ordered ZnS<sub>0.375</sub>Se<sub>0.625</sub> [#160] | PET-OMat-S+D3(BJ) (machine-learned potential) | mean atomic volume 21.4 Å³/atom
Heusler TiFe2Sn [Fm-3m] | DFT-HSE06 | mean atomic volume 13.3 Å³/atom; vs experimental value: volume 13.96 Å³/atom (diffraction)
gurimite (Ba<sub>3</sub>V<sub>2</sub>O<sub>8</sub>), -0.5% biaxial strain in the (0001) plane | DFT-r2SCAN | mean atomic volume 15.8 Å³/atom; vs experimental value: unstrained Ba3V2O8 (R-3m): volume 15.70 Å³/atom (diffraction)
Hf<sub>2</sub>S [#164] | DFT-PBEsol | mean atomic volume 18.8 Å³/atom
MgZnSn<sub>2</sub>O<sub>6</sub> [#44] | MS1 | mean atomic volume 17.0 Å³/atom
Ti<sub>3</sub>N [#65] | MACE-MPA-0 (machine-learned potential) | mean atomic volume 13.8 Å³/atom
Sc<sub>2</sub>InGaN<sub>4</sub> [#38] | PET-OMat-S (machine-learned potential) | mean atomic volume 14.3 Å³/atom
NaAgCdPbO<sub>4</sub> [#82] | MACE-MPA-0 (machine-learned potential) | mean atomic volume 17.7 Å³/atom
Nb<sub>5</sub>Cu [#65] | DFT-r2SCAN | mean atomic volume 17.0 Å³/atom
La2W4SiGe3C2 [I4mm] | DFT-HSE06 | mean atomic volume 16.7 Å³/atom
TlGa3Al2P6 [P3m1] | SevenNet-0 (machine-learned potential) | mean atomic volume 22.1 Å³/atom
LiN3 [I4/mcm] | DFT-r2SCAN | mean atomic volume 10.5 Å³/atom
TiMo<sub>4</sub>Al<sub>3</sub> [#139] | DFT-HSE06 | mean atomic volume 15.2 Å³/atom
Zr<sub>3</sub>Ti<sub>6</sub>CN<sub>2</sub> [#12], +0.8% biaxial strain in the (001) plane | DFT-r2SCAN | mean atomic volume 15.6 Å³/atom
B2 IrAl [Pm-3m], +2.25% biaxial strain in the (110) plane | r2SCAN-L | mean atomic volume 13.9 Å³/atom
TiIr [#65], +1.5% biaxial strain in the (001) plane | MACE-MPA-0 (machine-learned potential) | mean atomic volume 15.2 Å³/atom; vs experimental value: unstrained TiIr (P4/mmm): volume 15.21 Å³/atom (diffraction)